Computed values

In the lab, TiO2 (P42/mnm) shows a C44 of 125 GPa (rutile, single crystal, 293 K) and a Poisson's ratio of 0.28 (rutile). rutile TiO<sub>2</sub> in P4<sub>2</sub>/mnm was studied in MACE-MPA-0 (machine-learned potential), where its C<sub>44</sub> equals 109.0 GPa and its Voigt-Reuss-Hill Poisson ratio ν<sub>VRH</sub> equals 0.278. GaInS<sub>2</sub> in I4/mcm was studied in GGA-PBEsol, where its V/N equals 22.3 A^3/atom. Within LDA, the Li<sub>2</sub>KAsBr<sub>6</sub> (11-20) surface in R-3 (d<sub>slab</sub> = 13.4 Å) is found to have an E<sub>vac</sub> − E<sub>VBM</sub> of 6.88 eV. Ba substituting for Cs in Cs2CaCd2Te4 in P-1 (1 in 8) was studied in GGA-PBEsol, where its substitution energy E<sub>sub</sub> equals -0.04 eV. Within r²SCAN, a (100) thin film of In<sub>3</sub>Zr (thickness ≈ 11 Å, Pb substituted for the outermost In) is found to have an electronic DOS in a window of about ±0.2 eV centered on the Fermi energy of 0.492 states/eV per atom. the Ni<sub>2</sub>CoRu<sub>3</sub> (010) surface in Cm (d<sub>slab</sub> = 3.9 Å) was studied in MACE-MPA-0 (machine-learned potential), where its γ<sub>surf</sub> equals 2.50 J/m^2. Within HSE, a (110) thin film of TiNaCs<sub>2</sub>Br<sub>6</sub> (thickness ≈ 8 Å, I substituted for the outermost Br) is found to have an EA of 3.55 eV. Within r²SCAN, a neutral Hf monovacancy in Ga<sub>2</sub>Hf in Cmmm (36-atom simulation cell) is found to have an average outward movement of the atoms coordinating the defect site of -0.099 angstrom and a maximum change in position of a host atom of 0.238 angstrom. The (001) surface of Nb2W8Mo in C2/m (20.5 Å film) was studied in r²SCAN, where its γ<sub>surf</sub> equals 3.75 J/m^2. Within r²SCAN, a Bi-on-Ge substitution (6-fold site) in Sn<sub>2</sub>Ge<sub>3</sub>STe<sub>4</sub> in Cm (1 in every 9 substituted) is found to have a substitution energy E<sub>sub</sub> of 0.29 eV. Within GGA-PBEsol, Ni substituting for Ta in θ-TaN in P-6m2 (1 in 18) is found to have a substitution energy E<sub>sub</sub> of 3.50 eV. Ru<sub>3</sub>FeCa<sub>2</sub>Si<sub>2</sub>P<sub>2</sub> in C2 was studied in PET-OMat-S (machine-learned potential), where its ΔE<sub>f</sub> equals -0.79 eV atom⁻¹. A W-on-Si substitution in Mg<sub>2</sub>SiO<sub>4</sub> in Cmc2<sub>1</sub> (1 in every 10 substituted) was studied in HSE (remark: doubtful: the run may have ended in a false, metastable or unconverged electronic or spin state), where its substitution energy E<sub>sub</sub> equals 3.74 eV. Within r2SCAN+SOC, the GaO (001) surface in P4<sub>1</sub>2<sub>1</sub>2 (d<sub>slab</sub> = 9.0 Å) is found to have a γ<sub>surf</sub> of 1.77 J/m^2. Experimentally, CoFe0.5Al0.5 (Pm-3m) has an ordered moment of 2.68 μB (film, 10 nm, for Fe, 300 K, XMCD sum rules). full-Heusler AlFeCo<sub>2</sub> was studied in r2SCAN+rVV10, where its electronic DOS in a window of about ±0.4 eV centered on the Fermi energy equals 0.365 states/eV per atom, its spin polarization P close to the Fermi level equals 0.05 % and its maximum local spin moment equals 2.940 μB. Within r²SCAN, an In-on-Zn substitution in ZnRh<sub>9</sub>W<sub>2</sub> in P4/mmm (1 in every 4 substituted) is found to have a cell length a of 3.835 angstrom, a lattice parameter c of 11.50 angstrom, a ⟨d⟩ from the doped site to its 12 NNs of 2.780 angstrom and a relative change in volume per atom of 0.856 %. The (10-10) surface of PdNi3 in R-3m (4.4 Å film) was studied in HSE (remark: doubtful), where its workfunction equals 4.45 eV. Neutral interstitial H in CsHSe in R3m (36-atom simulation cell) was studied in GGA-PBEsol, where its theoretical widest gap in the density of states around E<sub>F</sub> equals 1.969 eV and its theoretical HOMO-LUMO gap equals 0.516 eV. Within r2SCAN+D4, a free-standing 2D crystal of AlGaSe<sub>3</sub> in C2/m (1 ML) is found to have an E<sub>vac</sub> − E<sub>VBM</sub> of 6.49 eV. A Ba-on-Rb substitution (10-fold site) in CoRb<sub>5</sub>TeO<sub>2</sub> in P4/mmm (1 in every 20 substituted) was studied in DSH (remark: doubtful), where its total magnetization of the cell equals 9 μB. Within GGA-PBEsol, the Cu<sub>6</sub>NiPt (010) surface in C2/m (d<sub>slab</sub> = 3.6 Å) is found to have a workfunction of 4.98 eV. Within GGA-PBEsol, a B-on-Si substitution in monoclinic Cu<sub>2</sub>SiS<sub>3</sub> in Cc (1 in every 6 substituted) is found to have a substitution energy E<sub>sub</sub> of 0.75 eV. Neutral Ar in an interstitial position in Cu<sub>2</sub>CaSr<sub>2</sub> in P4/mbm (30-atom simulation cell, with respect to the elemental phases) was studied in HSE (remark: doubtful: it includes the strain energy of another functional's geometry), where its E<sub>f</sub> equals 2.87 eV. RhMg<sub>2</sub>Ca in Pnma was studied in HSE, where its electronic DOS in a window of about ±0.4 eV centered on the Fermi energy equals 0.397 states/eV per atom.